Computed values

Q: What does MACE-MPA-0 (machine-learned potential) give for Y2PtAl3 in R-3m?
A: The average volume per atom is 19.5 Å3/atom.

Task: estimate the rev-vdW-DF2 result for SrAgSi in I-4m2.
Answer: average volume per atom 25.1 Å3/atom

Q: What does DFT-PBEsol give for Ca3AuN in Pm-3m?
A: The average volume per atom is 21.7 Å3/atom.
When it is measured, the volume is 22.42 Å³/atom (diffraction).

Task: estimate the r2SCAN+SOC result for Ba3As2P4N8O6 in P-1 (+1.2% [001] uniaxial strain).
Answer: average volume per atom 13.8 Å3/atom

Task: estimate the DFT-PBEsol result for Rb4Pd2Se3S in Cm.
Answer: average volume per atom 27.9 Å3/atom

Task: estimate the r2SCAN+rVV10 result for WSnPtS6 in Cm.
Answer: average volume per atom 20.7 Å3/atom

Task: estimate the DFT (LDA) result for Zr2As in I4/mmm (at 8 GPa).
Answer: average volume per atom 17.8 Å3/atom

Q: What does optB88-vdW give for HfS2 in P63mc?
A: The average volume per atom is 22.1 Å3/atom.

Task: estimate the HSE06+D3(BJ) result for TiSnPt3Se10 in P3m1 (at 1.5 GPa).
Answer: average volume per atom 20.1 Å3/atom

Task: estimate the DFT-PBEsol result for Ga2AlB2N5 in R3m.
Answer: average volume per atom 9.0 Å3/atom

Task: estimate the DFT-r2SCAN result for ordered Ca0.75Sr0.25O in Cmmm.
Answer: average volume per atom 14.8 Å3/atom

Q: What does DFT-PBEsol give for Li2InAlSe2S2 in C2?
A: The average volume per atom is 22.3 Å3/atom.

Task: estimate the DFT-PBEsol result for W3Rh5 in Amm2 (at 3 GPa).
Answer: average volume per atom 14.0 Å3/atom

Task: estimate the DFT (LDA) result for AgCuPS4 in I-4 ((001) plane strained biaxially by -3%).
Answer: average volume per atom 19.9 Å3/atom

Q: What does DFT-HSE06 give for SnS2 in Pa-3?
A: The average volume per atom is 26.4 Å3/atom.

Task: estimate the PET-MAD-S 1.6 (machine-learned potential) result for Pb3STeSe in Cmcm.
Answer: average volume per atom 30.6 Å3/atom

Task: estimate the DFT-HSE06 result for Sr8RuIr3 in Pm-3m (+1% [111] uniaxial strain).
Answer: average volume per atom 31.7 Å3/atom

Q: What does CAM-B3LYP give for GePb2Te3 in P-3m1 (at 2 GPa)?
A: The average volume per atom is 31.7 Å3/atom.

Q: What does r2SCAN+SOC give for CaYCd2 in Fm-3m?
A: The average volume per atom is 26.6 Å3/atom.

Q: What does DFT-PBEsol give for K2MgC2O6 in R-3m?
A: The average volume per atom is 12.0 Å3/atom.

Q: What does DFT-r2SCAN give for NbMoSi4 in C2/m?
A: The average volume per atom is 14.0 Å3/atom.

Task: estimate the vdW-DF2 result for InAl2P2Sb in P3m1 ((0001) plane strained biaxially by +3.6%).
Answer: average volume per atom 28.5 Å3/atom

Q: What does rMS-RPBEl give for Y3Au2Ga in P4/mmm (+1.5% [100] uniaxial strain)?
A: The average volume per atom is 23.3 Å3/atom.

Q: What does Tersoff (force field) give for orthorhombic tridymite (SiO2) in C2221 ((001) plane strained biaxially by +1%)?
A: The average volume per atom is 15.9 Å3/atom.
In experiments on unstrained SiO2 (C2221), the volume is 15.08 Å³/atom (diffraction).

Task: estimate the DFT-r2SCAN result for CaLaIr2 in Fm-3m.
Answer: average volume per atom 21.3 Å3/atom

Q: What does MACE-MPA-0 (machine-learned potential) give for NiAs-type NiS?
A: The average volume per atom is 13.5 Å3/atom.
Experiment gives NiS (P63/mmc) a volume of 13.60 Å³/atom (diffraction).

Q: What does DFT-HSE06 give for Ti3VIn2 in P4/mmm (at 10 GPa)?
A: The average volume per atom is 16.3 Å3/atom.

Q: What does DFT-r2SCAN give for ordered Mo0.75W0.25O3 in Cm ((001) plane strained biaxially by +2.4%)?
A: The average volume per atom is 14.2 Å3/atom.

Q: What does SOGGA give for TiMoGe2Si2 in Amm2 (-1% [001] uniaxial strain)?
A: The average volume per atom is 14.1 Å3/atom.

Q: What does DFT-PBEsol give for RbGaCl3 in C2/m?
A: The average volume per atom is 31.9 Å3/atom.

Task: estimate the DFT (LDA) result for fcc Ti.
Answer: average volume per atom 16.0 Å3/atom
In experiments on Ti (P63/mmc), the volume is 17.64 Å³/atom (diffraction).

Q: What does DFT-HSE06 give for Ca2HfVN4 in P2/m (remark: doubtful: a missing or small moment may come from starting with too little spin, or none)?
A: The average volume per atom is 11.8 Å3/atom.